Calculated properties

compound; symmetry; experiment; functional; remark; result
MoSe2 doped to 10^20.7 cm⁻³ with niobium, grown at 1100 °C in 10^−4 bar of hydrogen with the anion chemical potential a fraction 0.88 of the way from the anion-poor to the anion-rich limit, and subsequently annealed at 675 °C; -; -; our DFT code (r2SCAN); an upper limit; log10 of the compensating charge per cm³ 12
monoclinic CsSiHS(11-1) slab; #11; -; r2SCAN+rVV10; -; surface energy 0.3 J/m2
inverse spinel Mg2SnO4; Imma; -; hybrid DFT (HSE06); -; calculated least direct gap 4.52 eV
Ni3Cu/Ni(111) at 50 °C; -; -; VASP (RPBE); -; "lowest exchange energy with the second layer 0.12 eV; CO adsorption energy -1.58 eV; C-O stretch of atop CO 2042 cm⁻¹; CO coverage 0.50 ML"
HP-bismuth sesquioxide; -; Bi2O3 (P21/c): formation enthalpy = -578 kJ/mol (298 K); DFT (r2SCAN); -; formation energy -1.2 eV/atom
copper monoiodide-V(001) slab; -; -; r2SCAN+D4; -; surface energy 0.1 J/m2
ZrZnPN; P3m1; -; HSE06+D3; -; calculated band gap 0.5 eV
C: diamond with 1 S, 2 Si and 1 H added, and 3 C removed, in charge state −1, structure 7b1e15; -; -; our DFT code (PBEsol); -; energy from the start -7.52 eV
rhombohedral ThCl2F2; #166; -; r2SCAN+rVV10; -; formation energy -3.4 eV/atom
BaTa2O3(AsO4)2; R-3c; -; DFT (r2SCAN); -; magnetic moment 0.0 μB/atom
Al22Ga26N48:Sn at a strain of +2%; -; -; VASP (PBEsol, Makov-Payne); -; "(+/−) depth -0.477 eV; correlation energy U 1.04 eV; optical ionisation energy 0.618 eV"
Mg3PCl3; Pm-3m; -; r2SCAN+rVV10; -; magnetic moment 0.0 μB/atom
MgO2; Pa-3; MgO2 (Pa-3): optical gap = 4.41 eV (nanostructure, UV-Vis absorption); hybrid DFT (HSE06); -; calculated band gap 6.3 eV
tetragonal PbAl2Te4; #121; -; HSE06+D3; -; calculated band gap 1.3 eV
tetragonal Rb2PdI4; #123; -; r2SCAN+rVV10; -; volume 44 Å³/atom
monoclinic titanium oxide sulfate (TiO(SO4)); #15; -; hybrid DFT (HSE06); -; calculated least direct gap 4.32 eV